crystal	symmetry	functional	volume [Å³ per atom]	measured
BaCaGe	Pnma	GGA-PBEsol	32.1	-
HfRh3In2	#65	GGA-PBEsol	16.4	-
VB3	#12	r²SCAN	7.7	-
FePtCu	Imm2	GGA-PBEsol	12.8	-
Hf5TaC6	#12	GGA-PBEsol	12.0	-
WAlO4	C2/m	r²SCAN	9.9	volume = 9.78 Å³/atom (diffraction)
CuAlSTe	#40	PET-MAD-S 1.6 (machine-learned potential)	22.6	-
LaAg2AlIn	P4/mmm	GGA-PBEsol	22.3	-
Lu4PdPt3Si4	#5	r²SCAN	19.2	-
Sr3TaNbO8	#160	SevenNet-0 (machine-learned potential)	16.4	-
Pt3Au2Cu2	#2	GGA-PBEsol	14.6	-
Hf2NbB6	#191	r²SCAN	9.6	-
CuAgGa2Se4	#82	PET-MAD-S 1.6+D3(BJ) (machine-learned potential)	22.9	-
CaYCu2Ga4	#38	SevenNet-0 (machine-learned potential)	18.2	-
KGeF2Cl	#11	r²SCAN	22.0	-
SrBeAsH	#156	GGA-PBEsol	15.8	-
BaSrCuO3	C2/c	r²SCAN	15.8	-
BaVNiAs2	#119	MACE-MPA-0 (machine-learned potential)	21.2	-
K6H4ClF	#12	r²SCAN	23.5	-
Ni2Al	#62	PET-OMat-S (machine-learned potential)	11.5	-
La3Rh2In3	#189	GGA-PBEsol	24.7	-
Sr2InNbO6	#14	HSE	13.3	volume = 13.35 Å³/atom (diffraction)
LaPdGe2Si	#107	GGA-PBEsol	19.1	-
HfZrSe3	#148	PET-MAD-S 1.6 (machine-learned potential)	23.6	-